Benchmark for LaFe2Ge2 (I4/mmm)

Lattice constant c
- calculated, r2SCAN: 10.11 Å
- calculated, PBEsol: 9.988 Å
- calculated, PBE: 10.18 Å
- expt.: 10.581 Å (CeAl2Ga2 type)

Band gap
- calculated, WC: 0.00 eV
- calculated, HSEsol: 0.00 eV
- calculated, AM05: 0.00 eV
- calculated, HSE06: 0.00 eV
- calculated, rev-vdW-DF2: 0.00 eV
- calculated, LDA (VWN): 0.00 eV
- calculated, r2SCAN: 0.00 eV
- calculated, r2SCAN+SOC: 0.00 eV
- calculated, TPSS: 0.00 eV
- calculated, PBE: 0.00 eV
- calculated, PBEsol: 0.00 eV
- calculated, LDA: 0.00 eV
- calculated, TASK: 0.00 eV
- calculated, r2SCAN+rVV10: 0.00 eV
- expt.: 0 eV (a metal, no gap)

Lattice constant a
- calculated, r2SCAN: 4.122 Å
- calculated, PBE: 4.143 Å
- calculated, PBEsol: 4.081 Å
- expt.: 4.11 Å (CeAl2Ga2 type)